| crystal | space group | case | expt. | functional | remark | result |
|---|---|---|---|---|---|---|
| Hf3O8W | C222, No. 21 | - | - | LAK | - | volume 14 Å³/atom |
| ordered Ge0.5Si2.5N4 | Pm, No. 6 | (010) biaxial strain, ε∥ = -2.4%, ε⊥ = 0 | - | DFT-LDA | - | mean distance to the nearest neighbour 1.706 Å; shortest distance from N to its first shell of neighbours 1.687 Å; longest distance from N to its first shell of neighbours 1.796 Å |
| 1T-tin(IV) sulfide | - | +4.5% shear, axes [11-20] and [1-100] | - | PBE+D3(BJ) | - | lowest optical phonon at the zone centre (negative if imaginary) 187.2 cm⁻¹ |
| C (carbon) | - | two-dimensional crystal, -2% in-plane uniaxial strain perpendicular to the shortest lattice vector | - | AIREBO (force field) | without LO-TO splitting | highest zone-center phonon 1947 cm-1 |
| ordered SnS0.5Se0.5 | Amm2, No. 38 | - | - | HSE03 | - | computed band gap 0.5 eV |
| ordered CuGa0.5Al0.5O2 | P-3m1, No. 164 | - | - | GGA-PBE | - | lowest optical phonon at the zone centre (negative if imaginary) 60.98 cm⁻¹; mean electronic relative permittivity 5.642; long-wavelength refractive index (mean over directions) 2.375 |
| HgSiBi2 | P3m1 | - | - | GGA-PBEsol | - | lattice constant a 4.553 Å; lattice constant c 7.543 Å; density 7.930 g/cm³; mean distance to the nearest neighbour 2.735 Å |
| orthorhombic zinc germanium nitride | - | +3% (001) biaxial strain | - | PET-OMat-S (machine-learned potential) | - | energy relative to the unstrained cell 22.44 meV/atom; mean in-plane stress, positive in tension 9.624 GPa |
| Li2O6SbTa | P4/m, No. 83 | - | - | HSE06@PBE | - | computed band gap 3.4 eV |
| SSe3Sn6Te2 | Cm, No. 8 | using the Ge6SSe3Te2 cell parameters | - | HSE03 | doubtful: the step to a band edge, which was taken from another method's bands, may not hold here | computed band gap 0.0 eV |
| AsBrZn2 | P3m1, No. 156 | - | - | PET-MAD-S 1.6 (machine-learned potential) | - | elastic constant C44 6.96 GPa; Poisson's ratio (Hill average) 0.291 |
| Ga2InN4Y | P2/m, No. 10 | - | - | PET-MAD-S 1.6 (machine-learned potential) | without LO-TO splitting | highest zone-center phonon 654 cm-1 |
| SrRuO3 (SRO) | Pm-3m, No. 221 | using the SrHfO3 cell parameters | unstrained SrRuO3 (Pnma): band gap 0 eV (a metal, no gap) | GGA-PBEsol | - | computed band gap 0.0 eV |
| ordered Sc0.5In0.5N | C2/m, No. 12 | - | - | GGA-PBEsol | - | lowest optical phonon at the zone centre (negative if imaginary) 115.1 cm⁻¹ |
| WTiS3Se | - | sheet | - | r²SCAN | - | density of states within about 0.2 eV of the Fermi level 0.478 states/eV per atom |
| ordered Si3.5Ge0.5C3 | Imm2, No. 44 | +1.6% [001] uniaxial strain | - | GGA-PBE | - | density of states within about 0.4 eV of the Fermi level 0.076 states/eV per atom; energy relative to the unstrained cell 2.059 meV/atom; uniaxial stress, positive in tension 3.884 GPa |